Computed values

Experiment gives Nb3Au (Pm-3n) a Debye temperature of 280 K (A15, calorimetric). rev-vdW-DF2 predicts that A15 Nb3Au has a longitudinal sound velocity of 4.97 km s⁻¹, a transverse sound speed c_T of 2.38 km s⁻¹ and a Debye temp. of 296 K. In the lab, PtSb2 (Pa-3) shows a Debye temperature of 330 K (pyrite, single crystal, 0 K, calorimetric, approximate). vdW-DF3-opt2 predicts that pyrite-type PtSb2 (Pa-3) has a longitudinal sound velocity of 4.22 km s⁻¹, a transverse sound speed c_T of 2.35 km s⁻¹ and a Debye temp. of 271 K. In experiments on Y (P63/mmc), the longitudinal speed of sound is 4280 m/s (α), the transverse speed of sound is 2420 m/s (α) and the Debye temperature is 256 K (calorimetric). vdW-DF-cx predicts that hcp Y (P63/mmc) has a longitudinal sound velocity of 3.94 km s⁻¹, a transverse sound speed c_T of 2.22 km s⁻¹ and a Debye temp. of 232 K. PBEsol gives Na2Ti2As2O (I4/mmm) a longitudinal sound velocity of 5.36 km s⁻¹, a transverse sound speed c_T of 3.07 km s⁻¹ and a Debye temp. of 381 K. Experimentally, Ca3Al2Si3O12 (Ia-3d) has a longitudinal speed of sound of 9.31 km/s (grossular, 298 K, Voigt-Reuss-Hill average), a transverse speed of sound of 5.5 km/s (from the shear modulus) and a Debye temperature of 824 K (grossular garnet, 300 K). revPBE predicts that grossular (Ca3Al2Si3O12) has a longitudinal sound velocity of 8.82 km s⁻¹, a transverse sound speed c_T of 5.19 km s⁻¹ and a Debye temp. of 772 K. rev-vdW-DF2 predicts that orthorhombic CeTe3 (Cmcm) has a longitudinal sound velocity of 3.19 km s⁻¹, a transverse sound speed c_T of 1.78 km s⁻¹ and a Debye temp. of 181 K. In experiments on Mn2SiO4 (Pnma), the longitudinal speed of sound is 6.99 km/s (300 K, isotropic average, from elastic constants), the transverse speed of sound is 3.636 km/s (olivine, single crystal, 298 K, Hill average of single-crystal constants, resonance) and the Debye temperature is 533 K (single crystal, from elastic constants, mean sound speed from measured single-crystal elastic constants). rev-vdW-DF2 predicts that Mn2SiO4 olivine has a longitudinal sound velocity of 6.56 km s⁻¹, a transverse sound speed c_T of 3.23 km s⁻¹ and a Debye temp. of 473 K. As measured, InSb (F-43m) has a longitudinal speed of sound of 3.59 km/s (293 K), a transverse speed of sound of 1.91 km/s (293 K) and a Debye temperature of 205 K (zincblende, from elastic constants, referred to 0 K). MS2 gives InSb-I a longitudinal sound velocity of 3.51 km s⁻¹, a transverse sound speed c_T of 1.92 km s⁻¹ and a Debye temp. of 193 K. In experiments on ZrRh3 (Pm-3m), the Debye temperature is 436 K (calorimetric). vdW-DF3-opt2 gives L12 ZrRh3 (Pm-3m) a longitudinal sound velocity of 5.94 km s⁻¹, a transverse sound speed c_T of 3.30 km s⁻¹ and a Debye temp. of 440 K. In experiments on La2O2(SO4) (C2/c), the Debye temperature is 360 K (powder, calorimetric, common value for Y, La and Eu compounds, +/-50 K, heat-pulse calorimetry). rev-vdW-DF2 gives monoclinic La2O2(SO4) (C2/c) a longitudinal sound velocity of 5.50 km s⁻¹, a transverse sound speed c_T of 2.77 km s⁻¹ and a Debye temp. of 384 K. rVV10 gives tetragonal NaAlGe (P4/nmm) a longitudinal sound velocity of 4.51 km s⁻¹, a transverse sound speed c_T of 2.53 km s⁻¹ and a Debye temp. of 299 K. In experiments on KLuW2O8 (C2/c), the Debye temperature is 303 K (calorimetric, T^3 term of the low-temperature heat capacity). optB88-vdW predicts that monoclinic KLuW2O8 (C2/c) has a longitudinal sound velocity of 4.50 km s⁻¹, a transverse sound speed c_T of 2.25 km s⁻¹ and a Debye temp. of 312 K. As measured, SiC (F-43m) has a longitudinal speed of sound of 11.2 km/s (cubic) and a Debye temperature of 1200 K (3C, quoted as acoustic-phonon Debye temperature, approximate). As measured, SiC (phase not stated) has a transverse speed of sound of 7.3 km/s. SCAN predicts that 3C-SiC (F-43m) has a longitudinal sound velocity of 12.4 km s⁻¹, a transverse sound speed c_T of 7.95 km s⁻¹ and a Debye temp. of 1184 K. In the lab, CuInTe2 (I-42d) shows a longitudinal speed of sound of 3.52 km/s (at room temperature, by ultrasonic pulse-echo, on a polycrystal), a transverse speed of sound of 1.853 km/s (polycrystal, 295 K, ultrasonic pulse-echo) and a Debye temperature of 195.1 K (low-temperature limit). r2SCAN+D4 gives tetragonal CuInTe2 (I-42d) a longitudinal sound velocity of 3.65 km s⁻¹, a transverse sound speed c_T of 1.91 km s⁻¹ and a Debye temp. of 203 K. When YB6 (Pm-3m) is measured, the Debye temperature is 706 K (CaB6-type cubic, single crystal, calorimetric, low-temperature specific heat). r2SCAN+D4 predicts that cubic YB6 (Pm-3m) has a longitudinal sound velocity of 8.91 km s⁻¹, a transverse sound speed c_T of 4.82 km s⁻¹ and a Debye temp. of 685 K. When NaI (Fm-3m) is measured, the longitudinal speed of sound is 2.72 km/s (298 K), the transverse speed of sound is 1.518 km/s (NaCl structure, polycrystal, derived from elastic constants and density, VRH average) and the Debye temperature is 164 K (rocksalt, calorimetric, low-temperature limit). optB86b-vdW gives cubic NaI (Fm-3m) a longitudinal sound velocity of 2.86 km s⁻¹, a transverse sound speed c_T of 1.64 km s⁻¹ and a Debye temp. of 166 K.